{"compound": "Ga2O3", "system": "(100) film, approx. thickness 12 Å, In instead of the outermost Ga", "method": "r²SCAN", "computed smallest direct gap [eV]": 2.886}
{"compound": "hexagonal Fe5Si3", "space_group": "#193", "system": "manganese replacing iron (8-fold site), 1 of 20 replaced", "method": "r²SCAN", "near-Fermi-level density of states (DOS, window half-width ≈ 0.4 eV) [states/eV per atom]": 0.642, "spin polarization near the Fermi level [%]": -56.22, "total magnetic moment per cell [Bohr magnetons]": 36.46, "largest single-site spin moment (m_max) [Bohr magnetons]": 2.282}
{"compound": "monoclinic SnHfS2Se2", "space_group": "#6", "system": "sheet, 1L", "method": "optB86b-vdW", "computed E_g [eV]": 0.00}
{"compound": "orthorhombic SnNiCuAg", "space_group": "#31", "system": "(100) surface plane, 4.5 Å thick film", "method": "GGA-PBE", "E_vac − E_F [eV]": 4.26}
{"compound": "rhombohedral ordered ScIn0.5Ga0.5O3", "space_group": "#146", "method": "GGA-PBEsol", "atomic volume [Å³ per atom]": 11.4}
{"compound": "monoclinic In6C3TeS2", "space_group": "#8", "method": "revPBE+D3(BJ)", "ΔE_mix vs. R3m In2CTe and R3m In2CS [meV atom⁻¹]": 6.645}
{"compound": "t-HfO2", "system": "(100) surface plane, 3.6 Å thick film", "experimental value": "bulk HfO2 (phase not stated): band gap = 6.0 eV", "method": "r²SCAN", "computed E_g [eV]": 4.38}
{"compound": "rhombohedral Mo2N", "space_group": "#166", "system": "(11-20) surface plane, 7.2 Å thick film", "experimental value": "Mo2N (phase not stated): work function = 5.33 eV", "method": "GGA-PBEsol", "E_vac − E_F [eV]": 4.19}
{"compound": "rhombohedral ordered Zn0.25Cd0.75Te0.25Se0.75", "space_group": "#160", "method": "GGA-PBEsol", "ΔE_f [eV atom⁻¹]": -0.44}
{"compound": "orthorhombic ordered WS1.5Se0.5", "space_group": "#31", "system": "sheet, N = 3 layers", "method": "HSE", "computed E_g [eV]": 1.39}
{"compound": "hexagonal NbOSe", "space_group": "#186", "system": "sheet, N = 2 layers", "method": "PBE+D3(BJ)", "mean nearest-neighbor separation [angstrom]": 2.261, "thickness t measured between outermost atomic centres [angstrom]": 8.476, "avg. interlayer spacing [angstrom]": 5.657}
{"compound": "monoclinic ordered Sn0.5GeSi3.5C", "space_group": "#8", "method": "r²SCAN", "near-Fermi-level density of states (DOS, window half-width ≈ 0.4 eV) [states/eV per atom]": 0.095}
{"compound": "Zn2PCl", "system": "sheet", "method": "LDA", "E_vac − E_CBM [eV]": 4.34}
{"compound": "TiO", "system": "(10-11) film, ~7 Å thick", "method": "AM05", "E_vac − E_F [eV]": 3.47}
{"compound": "2H-ZnS", "system": "(11-20) surface plane, 5.8 Å thick film", "experimental value": "ZnS (phase not stated): ionisation energy = 7.5 eV (photothreshold)", "method": "GGA-PBEsol", "valence band maximum below the vacuum level [eV]": 6.31}
{"compound": "cubic ordered BaZr0.5Ti0.5O3", "space_group": "#225", "method": "MACE-MPA-0 (machine-learned potential)", "frequency of the highest optical mode at Γ in the computed cell [cm-1]": 736.6}
{"compound": "rhombohedral WS2", "system": "sheet, N = 2 layers", "experimental value": "WS2 (R3m): ionisation energy = 5.74 eV (film, 1 layer)", "method": "rev-vdW-DF2", "remark": "doubtful", "valence band maximum below the vacuum level [eV]": 5.41}
{"compound": "tetragonal ordered W0.5Mo0.5O3", "space_group": "#99", "system": "tantalum replacing molybdenum, 1 of 4 replaced", "method": "GGA-PBE", "computed widest DOS gap near the Fermi level E_F [eV]": 0.640, "computed HOMO-LUMO energy gap ΔE_HL [eV]": 0.000}
{"compound": "Sc5AlN6", "space_group": "P2/m", "system": "neutral N vacancy (site 3 of 4), 24-atom cell, from the pure elements", "method": "GGA-PBE", "remark": "doubtful: it includes the strain energy of another functional's geometry", "formation energy [eV]": 3.39}
{"compound": "tetragonal InAgTi2", "space_group": "#99", "system": "(110) surface plane, 9.3 Å thick film", "method": "LDA", "surface energy [J m-2]": 1.46}
{"compound": "tetragonal Co2CaGe2", "space_group": "#139", "system": "(101) surface plane, 11.1 Å thick film", "method": "GGA-PBE", "mean nearest-neighbor separation [angstrom]": 2.407, "height difference between the highest and lowest nuclei in the film [angstrom]": 10.47, "minimum atomic pair distance r_min [angstrom]": 2.192}
{"compound": "monoclinic In2AuAgN2I2", "space_group": "#5", "method": "HSE", "computed E_g [eV]": 0.69}
{"compound": "rhombohedral ordered LiTa0.5Nb0.5O3", "space_group": "#146", "system": "neutral niobium vacancy, 40 atoms per supercell", "method": "GGA-PBE", "computed widest DOS gap near the Fermi level E_F [eV]": 2.922, "computed HOMO-LUMO energy gap ΔE_HL [eV]": 0.000}
{"compound": "Ta2VW3", "space_group": "Cmmm", "method": "PET-MAD-S 1.6 (machine-learned potential)", "G_Hill [GPa]": 79.33, "VRH Young's modulus [GPa]": 209.7}
{"compound": "cubic Li8S3O", "space_group": "#221", "method": "GGA-PBE", "frequency of the highest optical mode at Γ in the computed cell [cm-1]": 562.9}
{"compound": "In2PAs", "space_group": "Pm", "system": "neutral P-on-In antisite (site 6 of 6), 24-atom cell, from the pure elements", "method": "SevenNet-0+D3(BJ) (machine-learned potential)", "formation energy [eV]": 1.00}
{"compound": "tetragonal ordered Cs0.5K0.5HF2", "space_group": "#97", "method": "PET-MAD-S 1.6+D3(BJ) (machine-learned potential)", "ΔE_f [eV atom⁻¹]": -2.43}
{"compound": "tetragonal Al2Ru", "space_group": "#139", "system": "neutral aluminum vacancy, 27 atoms per supercell", "method": "r²SCAN", "average nearest-neighbor outward relaxation at the defect site [angstrom]": -0.017, "max. displacement of host atoms [angstrom]": 0.161}
{"compound": "Mg2SnSiN4", "space_group": "I-4", "system": "neutral Sn vacancy, 32-atom cell", "method": "revTPSS", "total magnetic moment per cell [Bohr magnetons]": 4, "largest single-site spin moment (m_max) [Bohr magnetons]": 0.539}
{"compound": "monoclinic NiRuSi2", "space_group": "#4", "method": "r²SCAN", "lattice parameter a [angstrom]": 4.563, "b lattice parameter [angstrom]": 4.613, "lattice constant c [angstrom]": 4.568, "ρ [g/cm3]": 7.460, "mean nearest-neighbor separation [angstrom]": 2.364, "conventional unit-cell parameter β [°]": 90.07}
{"compound": "tetragonal NiCoCaAs2", "space_group": "#119", "system": "(100) surface plane, 8.0 Å thick film", "method": "WC", "remark": "doubtful", "net magnetic moment μ [μB/atom]": 0.00}
{"compound": "beta-WSi2", "system": "(0001) surface plane, 4.4 Å thick film", "method": "GGA-PBEsol", "surface energy [J m-2]": 2.34}